HSE03 predicts that the (110) surface of TiS2 [Pca21] (12.7 Å film) has a theoretical E_g of 1.24 eV. In the lab, bulk TiS2 (C6, P-3m1) shows an optical gap of 0.7 eV (298 K, Ti1+xS2, x near 0).
DFT-PBE gives Bi3Co4Zr4Sb [P-43m, cubic] an E_f of -0.52 eV per atom.
PBE+D3(BJ) gives substitutional As on the Se site (site 1 of 3) in Pt2TiSe6 [P-3m1, trigonal] (1 in every 24 substituted) a lattice constant a of 3.687 Å, a c lattice constant of 15.59 Å, an average distance from the dopant site to its 3 nearest neighbors of 2.492 Å and a volumetric strain based on volume per atom of -0.457 %.
HSE06@PBE predicts that substitutional Br on the Cl site in matlockite-type SrFCl (1 in every 8 substituted) has a theoretical largest spacing between adjacent energy levels near the Fermi level of 7.147 eV and a theoretical E_gap (HOMO-LUMO) of 7.147 eV.
rev-vdW-DF2 gives Sn2Ge2Te3Se [Pm, monoclinic] (remark: doubtful: the gap is so narrow that the bands may be crossed or inverted) a theoretical E_g of 0.12 eV.
rev-vdW-DF2 gives SnHfS4 [P-3m1, trigonal] a lattice constant a of 3.648 Å and a c lattice constant of 11.72 Å.
DFT-PBEsol gives AlGa5N6 [Cm, monoclinic] a theoretical largest spacing between adjacent energy levels near the Fermi level of 2.090 eV and a theoretical E_gap (HOMO-LUMO) of 2.090 eV.
DFT-PBE gives a neutral vacancy on the Ge sublattice in GeSi2N4 [P21/m, monoclinic] (28-atom simulation cell) a M_tot per cell of 3.963 μB.
DFT (LDA) predicts that Nb2AsP [Imm2, orthorhombic] has a DOS near E_F (about ±0.2 eV) of 0.171 states/eV per atom.
DFT-PBEsol gives Al3Ga2InN6 [P3m1, trigonal] a theoretical largest spacing between adjacent energy levels near the Fermi level of 1.203 eV and a theoretical E_gap (HOMO-LUMO) of 1.203 eV.
SevenNet-l3i5+D3(BJ) (machine-learned potential) predicts that a neutral Cu interstitial in SnSiO4 [C2221] (24-atom cell, from the pure elements) has an E_form of 1.38 eV.
DFT-PBE predicts that Mo3TiN2 [Imm2, orthorhombic] has an atomic volume of 12.0 Å³ per atom.
DFT-r2SCAN predicts that a neutral vacancy on the Ba sublattice in PtBaSi3 [I4mm, tetragonal] (25-atom simulation cell) has a DOS near E_F (about ±0.4 eV) of 0.337 states/eV per atom.
DFT-PBEsol predicts that Ni substituting for Co in RhCo [R-3m] (1 in 16) (remark: doubtful) has a M_tot per cell of 31.95 μB.
revTPSS predicts that neutral Cd on the Mg site in Sn2CdMgO6 [R3, rhombohedral] (40-atom simulation cell, with respect to the elemental phases) (remark: doubtful: it includes the strain energy of another functional's geometry) has an E_form of 3.92 eV.
DFT (LDA) gives a two-dimensional (2D) nanosheet of 1T-NbSe2 [P-3m1, trigonal] (3-layer slab) an E_vac − E_F of 5.27 eV. In the lab, NbSe2 (P63/mmc) shows a work function of 5.9 eV.
DFT-PBE predicts that the (11-20) surface of HfZrCN [P3m1] (9.6 Å film) has a mean NN distance of 2.195 Å, a geometric slab thickness excluding atomic radii of 8.046 Å and a minimum nearest-neighbour distance of 2.088 Å.
HSE06@PBE predicts that a (11-20)-oriented CdLi4P2 surface [R-3m, rhombohedral] (10.9 Å thick) has a theoretical E_g of 1.46 eV.
optB86b-vdW gives substitutional Ag on the Cu site in GaCd2CuS4 [I-42m, tetragonal] (1 in every 5 substituted) a theoretical largest spacing between adjacent energy levels near the Fermi level of 0.623 eV and a theoretical E_gap (HOMO-LUMO) of 0.623 eV.
SevenNet-l3i5 (machine-learned potential) gives AlIn3N4 [Cm, monoclinic] an atomic volume of 14.6 Å³ per atom.
LAK gives neutral interstitial Li in YSeH [P-6m2, hexagonal] (24-atom simulation cell, with respect to the elemental phases) (remark: doubtful: it includes the strain energy of another functional's geometry) an E_form of 1.56 eV.
DFT (LDA) predicts that a neutral vacancy on the Sb sublattice (5-fold site) in Sb2Se3 [Pnma, orthorhombic] (40-atom simulation cell) (remark: doubtful: the moment doesn't fit the electron count, so bands are partly filled on this k-mesh) has a M_tot per cell of 0.549 μB and a maximum spin magnetic moment on a single atom of 0.168 μB.
HSE06+D3(BJ) predicts that a (10-11)-oriented trigonal Te surface (11.6 Å thick) has a theoretical E_g of 0.00 eV. Measurements on bulk Te (P3121) find a band gap of 0.34 eV (300 K).
DFT-PBE predicts that the (100) surface of epsilon-Cu3Sn [Pmmn] (4.3 Å film) has an E_vac − E_F of 4.61 eV.